First-principles data

the Ca-Sc-Zn compound CaScZn4 (Pmmm) was studied in GGA-PBEsol, where its Debye temperature derived from elastic moduli equals 345.4 K.

Within LDA, 1T-VTe2 (P-3m1) (remark: doubtful) is found to have an atomic volume of 23.8 Å³ per atom. As measured, VTe2 (C2/m) has a volume of 24.47 Å³/atom (diffraction).

Within optPBE-vdW, the Pd-Al compound PdAl2 (Fm-3m) (+2.4% biaxial strain in the (001) plane) (remark: without LO-TO splitting) is found to have a highest phonon wavenumber at q = 0 (without LO–TO splitting) of 286 cm^-1.

Within MACE-MPA-0+D3(BJ) (machine-learned potential), Sb3AsO2S4 (Cm) (remark: doubtful: the cell and its end members may not have kept one structure) is found to have a ΔE_mix vs. Cmc21 As2OS2 and Cmc21 Sb2OS2 of -0.398 meV/atom.

B33 NiTi (Cmcm) (-1.5% biaxial strain in the (001) plane) was studied in GGA-PBEsol (remark: without LO-TO splitting), where its highest phonon wavenumber at q = 0 (without LO–TO splitting) equals 261 cm^-1.

Within PET-MAD-S 1.6 (machine-learned potential), BaCaMg2Au4Sn2 (C222) is found to have a ΔEf of -0.65 eV/atom.

Within MGGAC, CaMg2P2O8 (R-3) is found to have a CBM effective mass of 0.44 m0.

Within PBEsol+D3(BJ), B1 KF (+1.6% biaxial strain in the (111) plane, other dimensions held) is found to have an E(ε) − E(0) of 1.697 meV/atom and an average in-plane normal stress (+ tensile, − compressive) of 1.274 GPa.

Within LDA, γ-GaSe (R3m) is found to have a minimum optical phonon frequency ω_min at the Γ point (imaginary modes negative) of 56.28 cm^-1.

Within PET-MAD-S 1.6 (machine-learned potential), Sn2Si5C (Cmm2) is found to have a Debye temperature derived from elastic moduli of 419.6 K.

silver sodium indium iodide (Ag2NaInI4) (P2/m) was studied in r2SCAN+SOC (remark: doubtful: it includes the strain energy of another functional's geometry), where its ΔEf equals -0.71 eV/atom.

Within optPBE-vdW, HfZrNbTe6 (P3m1) is found to have an atomic volume of 30.5 Å³ per atom.

Cu2InGaTe4 (I-42m) was studied in SCAN, where its ΔEf equals -0.30 eV/atom.

the Ba-La-Pd compound BaLa3Pd (Pm-3m) was studied in HSE06, where its theoretical bandgap equals 0.00 eV.

Within N12, barium manganese gallium germanide (BaMnGa2Ge) (P4/mmm) (+2.4% biaxial strain in the (100) plane, other dimensions held) is found to have a D(E) averaged from about 0.2 eV below to about 0.2 eV above EF of 0.457 states/eV per atom, an E(ε) − E(0) of 15.98 meV/atom and an average in-plane normal stress (+ tensile, − compressive) of 5.050 GPa.

Within HISS+SOC, the Pt-Ag-Cu compound Pt2AgCu5 (P4/mmm) is found to have a theoretical bandgap of 0.00 eV.

Within r²SCAN, the Pd-Pt-Zn compound PdPtZn10 (C2/m) (remark: without LO-TO splitting) is found to have a highest phonon wavenumber at q = 0 (without LO–TO splitting) of 213 cm^-1.

the Mg-Y-Sc compound Mg2Y3Sc (P4/mmm) (+3% uniaxial strain along [100], other dimensions held) was studied in GGA-PBEsol, where its minimum optical phonon frequency ω_min at the Γ point (imaginary modes negative) equals 66.93 cm^-1.

Ta2TiSi3C6 (P3m1) was studied in HSE12s, where its atomic volume equals 11.9 Å³ per atom.

Within r2SCAN+SOC, Sc3InGaN5 (Imm2) (remark: doubtful) is found to have a directionally averaged hole effective mass (harmonic mean) of 0.468 m0.

Within PET-MAD-S 1.6+D3(BJ) (machine-learned potential), cesium potassium fluoride (CsK4F5) (C2/m) is found to have a Debye temperature derived from elastic moduli of 269.1 K.

Within r²SCAN, IrAlS (Pmn21) is found to have a directionally averaged hole effective mass (harmonic mean) of 0.479 m0.

Within r²SCAN, Cd3Zn2Se3STe (Cm) (+1% uniaxial strain along [010]) (remark: without LO-TO splitting) is found to have a highest phonon wavenumber at q = 0 (without LO–TO splitting) of 298 cm^-1.

NaLaSSe (R3m) was studied in HSE06, where its atomic volume equals 27.0 Å³ per atom.